With r²SCAN+U, we obtain for SrLaCoO4 (Cmcm) a volume per atom of 13 Å³ per atom.

Calculations on BaMg4 (I4/mmm) with r²SCAN yield a volume per atom of 30 Å³ per atom.

With r²SCAN, we obtain for CeYCu2O2Te2 (P4mm) a volume per atom of 19 Å³ per atom.

Calculations on Y2Au2Zn3 (C2/m) with r²SCAN yield a volume per atom of 20 Å³ per atom.

With r²SCAN+rVV10, we obtain for Ag3OsBr9 (Cc) a volume per atom of 28 Å³ per atom.

With r²SCAN+U+rVV10, we obtain for Ni(UO2)2(PO4)2·12H2O (P-1) a volume per atom of 10 Å³ per atom. Experimentally, it has a volume of 10.12 Å³/atom (diffraction).

Calculations on Ru2TiSn (P4/mmm) with r²SCAN yield a volume per atom of 15 Å³ per atom.

With r²SCAN, we obtain for Sr2IrPtAl4 (Amm2) a volume per atom of 22 Å³ per atom.

Calculations on MgIr2Zn3 (Cmmm) with r²SCAN yield a volume per atom of 14 Å³ per atom.

With r²SCAN, we obtain for Sr3Ni2 (Cmmm) a volume per atom of 32 Å³ per atom.

With r²SCAN, we obtain for Cu2CdSn3S8 (R-3m) a volume per atom of 22 Å³ per atom.

Calculations on C11H16Cl3N3OV (P2_1) with r²SCAN+rVV10 yield a volume per atom of 11 Å³ per atom.